Within r²SCAN, the magnesium cadmium zinc oxide MgCdZn5O7 (space group R3m) (at p = 7.5 GPa) is found to have a volume per atom of 11.8 Å^3/atom.
the yttrium scandium oxide Y3ScO6 (space group R-3) (+4.5% axial strain in the [0001] direction) was studied in HSE06, where its volume per atom equals 14.3 Å^3/atom.
Within PBEsol, the barium tungsten gallium oxide Ba2WGaO6 (space group Fm-3m) is found to have a volume per atom of 12.8 Å^3/atom.
Within r²SCAN+D3(BJ)-ATM, the niobium tantalum carbide Nb2TaC2 (space group C2/c) is found to have a volume per atom of 13.0 Å^3/atom.
the Ni-Ag-In-Bi compound Ni2Ag2In5Bi (space group P3m1) was studied in r²SCAN, where its volume per atom equals 21.2 Å^3/atom.
the tungsten molybdenum rhenium selenide W2MoReSe8 (space group Imm2) ((010) biaxial strain, ε = +1%) was studied in r²SCAN+D3(BJ), where its volume per atom equals 20.7 Å^3/atom.
VFeCoAu (space group Pmmm) was studied in PET-OMat-S (machine-learned potential), where its volume per atom equals 13.1 Å^3/atom.
Within r²SCAN, Cs4 K2 P1 Sb1 (space group P-6m2) is found to have a volume per atom of 46.7 Å^3/atom.
RbTlSc2Se4 (space group P-6m2) was studied in HSEsol, where its volume per atom equals 25.9 Å^3/atom.
metallic rhodium (space group Fm-3m) ((110) biaxial strain, ε = -2%) was studied in HSE06, where its volume per atom equals 13.2 Å^3/atom. Measurements on unstrained Rh (Fm-3m) find a volume of 13.75 Å³/atom (diffraction).
the Nb-Al compound NbAl5 (space group R32) was studied in TM, where its volume per atom equals 15.9 Å^3/atom.
C6 F8 O4 (space group P-1) (at p = 1.5 GPa) was studied in vdW-DF3-opt2, where its volume per atom equals 10.8 Å^3/atom.
the zirconium chromium nitride Zr3CrN4 (space group R-3m) was studied in SevenNet-0 (machine-learned potential), where its volume per atom equals 11.3 Å^3/atom.
the cobalt iron boride Co2FeB2 (space group P4/mbm) was studied in OFR2 (remark: doubtful), where its volume per atom equals 8.3 Å^3/atom.
Within r²SCAN, the lanthanum nickel palladium nitride La4NiPdN4 (space group Cmmm) ((001) biaxial strain, ε = +1.2%) is found to have a volume per atom of 17.8 Å^3/atom.
the Au-In compound AuIn2 (space group Pnma) ((100) biaxial strain, ε = -1.6%) was studied in r²SCAN, where its volume per atom equals 22.3 Å^3/atom. In experiments on unstrained AuIn2 (Fm-3m), the volume is 22.91 Å³/atom (diffraction).
Ge1 In2 S1 (space group Pmm2) was studied in r²SCAN, where its volume per atom equals 27.8 Å^3/atom.
the V-Ni compound VNi5 (space group Cmmm) (+3% axial strain in the [001] direction) was studied in r²SCAN, where its volume per atom equals 10.8 Å^3/atom.
Within r²SCAN, the Ta-Au compound TaAu2 (space group Immm) is found to have a volume per atom of 17.1 Å^3/atom.
Within PBEsol, Sn2Si5C (space group I-4) (+1.2% biaxial strain in the (001) plane) is found to have a volume per atom of 19.9 Å^3/atom.
Within rev-vdW-DF2, Ga1 In3 S1 Se2 Te1 (space group Cm) (Cm chemical order, 0% hetero-pairs) is found to have a volume per atom of 29.8 Å^3/atom.
the nickel cobalt ruthenium silicide Ni2Co3RuSi4 (space group C2/m) was studied in GFN1-xTB (tight binding), where its volume per atom equals 12.9 Å^3/atom.
Within r²SCAN, NaAgBaFeV2O8 (space group P3m1) (+1% biaxial strain in the (0001) plane) is found to have a volume per atom of 13.1 Å^3/atom.
Within PBEsol, cubic double perovskite strontium aluminum tantalate is found to have a volume per atom of 11.8 Å^3/atom.
the lanthanum rhodium iron arsenide La2Rh4FeAs3 (space group P-4m2) was studied in r²SCAN, where its volume per atom equals 18.3 Å^3/atom.
Within PET-MAD-S 1.6 (machine-learned potential), Al2 B2 In3 N7 (space group I4mm) (at p = 6 GPa) is found to have a volume per atom of 10.0 Å^3/atom.
Within PBEsol, BaSrTiRuO6 (space group F-43m) is found to have a volume per atom of 12.2 Å^3/atom.
the Ni-Cu-Al compound NiCuAl2 (space group P4/mmm) was studied in PET-OMAD-S (machine-learned potential), where its volume per atom equals 12.3 Å^3/atom.
Within SevenNet-0 (machine-learned potential), the Ta-V-Ir-Co compound TaV3Ir2Co4 (space group Amm2) (remark: doubtful: it relaxed to a cell whose proportions differ from the given one's by over 8%) is found to have a volume per atom of 13.0 Å^3/atom.
Within PBEsol, C1 Ge6 Si1 (space group P3m1) ((0001) biaxial strain, ε = -1.2%) is found to have a volume per atom of 19.3 Å^3/atom.
the indium gallium aluminum phosphide In4Ga2AlP7 (space group R3m) was studied in PET-MAD-S 1.6 (machine-learned potential), where its volume per atom equals 23.4 Å^3/atom.
Within r²SCAN+D3(BJ), C6H14AgN4O12 (space group P-1) is found to have a volume per atom of 9.1 Å^3/atom.